DFT (PBE) gives the (112̄0) surface of MgBeO₂ [P3m1, No. 156] (d_slab = 10.5 Å) (remark: doubtful: it includes the strain energy of another functional's geometry) a surface energy of 0.51 J/m².
DFT (PBE) predicts that Ti₃Ta₃Ru₄Cu₂ [P3̄m1, No. 164] has a density of states within about 0.4 eV of the Fermi level of 0.621 states/eV per atom, a shear modulus (Hill average) of 67.35 GPa, a Young's modulus (Hill average) of 182.4 GPa, an elastic constant C11 of 312.6 GPa, an elastic constant C12 of 158.2 GPa and an elastic constant C13 of 151.9 GPa.
HSE06@PBE gives a sheet of SnSSe [C2/m] (1 layer) an electron affinity of 5.11 eV.
DFT (PBEsol) predicts that the (110) surface of Mo₅As₄ [I4/m, No. 87] (d_slab = 6.8 Å) has a density of states within about 0.2 eV of the Fermi level of 0.888 states/eV per atom.
PBE+D3(BJ) gives a two-dimensional (2D) nanosheet of Ga₆TeSe₃S₂ [Cm, No. 8] (thickness of 2 layers) a theoretical band gap of 1.44 eV.
DFT (PBEsol) gives the (10-10) surface of Mg3Li2Au [P-3m1] (4.0 Å film) a mean distance to the nearest neighbour of 2.794 Å, a distance between the film's outermost nuclei of 3.573 Å and a shortest distance between two atoms of 2.778 Å.
DFT (PBEsol) gives SnO₂ [Pbca, No. 61] a volume of 12.7 Å³ per atom. As measured, SnO2 (P42/mnm) has a volume of 11.91 Å³/atom (diffraction).
PET-MAD-S 1.6 (machine-learned potential) gives cubic BaTiO₃ [Pm3̄m, No. 221] a volume of 12.7 Å³ per atom. When BaTiO3 (Pm-3m) is measured, the volume is 13.61 Å³/atom (diffraction).